Calculated properties

TiTaGe2 [R-3m] / r2SCAN meta-GGA / calculated bandgap: 0.00 eV
AlPb [P4/mmm, #123] / DFT (PBE) / calculated bandgap: 0.00 eV
scheelite-type PbWO4 [I41/a, #88] / DFT-LDA / calculated bandgap: 3.01 eV [experiment: optical gap = 3.8 eV (Urbach fit of room-temperature absorption edge)]
GeSi3 [P3m1] / HSE06@PBE / calculated bandgap: 0.93 eV
MgO [Fm-3m, #225] / WC / calculated bandgap: 4.61 eV [experiment: band gap = 7.8 eV (direct)]
cubic K3Bi / GW (G0W0 from PBE) / calculated bandgap: 0.69 eV
TlBiTeSe [C2/m] / DFT (PBEsol) (remark: doubtful: the gap is so narrow that the bands may be crossed or inverted) / calculated bandgap: 0.14 eV
CaNi2P2 [I4/mmm, #139] / DFT-LDA / calculated bandgap: 0.00 eV
wurtzite BeO [P63mc, #186], -1.5% biaxial strain parallel to (0001), zero out-of-plane strain / DFT (PBEsol) / calculated bandgap: 7.82 eV [experiment: unstrained BeO (wurtzite, P63mc): band gap = 10.6 eV]
HfNiGe [F-43m, #216] / HSE06 hybrid DFT / calculated bandgap: 0.76 eV
hexagonal diamond Si [P63/mmc] / HSE06@PBE / calculated bandgap: 0.98 eV [experiment: band gap = 1.2 eV (4-layer polytype, optical transmission)]
Be2B [Fm-3m, #225], using the Be2C cell parameters / DFT (PBE) / calculated bandgap: 0.00 eV